At the HSE06@PBE level, beta-antimony tetroxide shows a calculated energy band gap of 3.3 eV. In experiments on SbO2 (phase not stated), the optical gap is 2.95 eV (UV spectroscopy). At the HSE06@PBE level, BN [Fmm2] (-3.6% biaxial strain in the (010) plane) shows a calculated energy band gap of 4.8 eV. As measured, unstrained BN (hexagonal (α-BN), P63/mmc) has a band gap of 6.0 eV (approximate). According to LDA, orthorhombic Ni3Sb has a calculated energy band gap of 0.0 eV. According to HSE06@PBE, B2AlP3 [Imm2] has a calculated energy band gap of 1.1 eV. At the rSCAN level, monoclinic MgCd3Zn4O8 [#6] (+2.25% uniaxial strain along [001]) shows a calculated energy band gap of 0.7 eV. According to HSE06@PBE, rhombohedral LaAgO2 [#166] (+2% uniaxial strain along [0001]) has a calculated energy band gap of 4.2 eV. According to HSE06, cubic perovskite cesium cadmium fluoride has a calculated energy band gap of 5.2 eV. At the HSE06@PBE level, cubic CaSrSn2O6 [#225] shows a calculated energy band gap of 3.4 eV. At the LDA level, monoclinic Cd2VAsO7 [#12] (+5.4% shear strain between [100] and [010]) (remark: doubtful: the k-points may have missed a band edge, or a crossing of bands) shows a calculated energy band gap of 2.7 eV. At the HSE06@PBE level, orthorhombic CaCdAsI [#25] (at 1 GPa) shows a calculated energy band gap of 1.7 eV. At the GLLB-SC level, trigonal InAlSeTe [#156] (-0.8% biaxial strain in the (0001) plane) shows a calculated energy band gap of 1.1 eV. According to r2SCAN, orthorhombic RbYCdN2 [#16] has a calculated energy band gap of 0.6 eV. According to PBE, alpha-lead dioxide [#60] has a calculated energy band gap of 0.0 eV. Measurements on PbO2 (β, P42/mnm) find an optical gap of 1.7 eV. According to PBEsol, trigonal TiWC [#156] (-1% biaxial strain in the (10-10) plane) has a calculated energy band gap of 0.0 eV. According to HSE06@PBE, vacancy-ordered double perovskite cesium hexachlorostannate (+1.5% biaxial strain in the (001) plane) has a calculated energy band gap of 4.0 eV. In the lab, unstrained Cs2SnCl6 (cubic vacancy-ordered perovskite, Fm-3m) shows an optical gap of 4.4 eV (powder, optical absorption). According to PBEsol, a 2D slab of ZrPtSe2Te2 has a calculated energy band gap of 0.0 eV. According to HSE06, a sheet of FeS (on the lattice of FeSe) (remark: doubtful) has a calculated energy band gap of 0.0 eV. According to HSE06@PBE, hexagonal ordered W0.25Mo0.75Se2 [#187] (-1% uniaxial strain along [1-100]) has a calculated energy band gap of 1.2 eV. According to HSE06, trigonal CuBiSbCl [#156] (at 2 GPa) has a calculated energy band gap of 0.7 eV. According to AM05, cubic NiAu4 [#229] has a calculated energy band gap of 0.0 eV. At the vdW-DF2 level, ZnSiO3 [Imm2] (started as Imm2) shows a calculated energy band gap of 2.8 eV. At the PBE level, a 2D slab of SrSbSe2Br shows a calculated energy band gap of 0.0 eV. According to rev-vdW-DF2, trigonal TaWSe2Te2 [#156] (+3% biaxial strain in the (0001) plane, other dimensions held) has a calculated energy band gap of 0.0 eV. At the HSE06@PBE level, KCaZrTaO6 [F-43m] (at 8 GPa) shows a calculated energy band gap of 4.7 eV.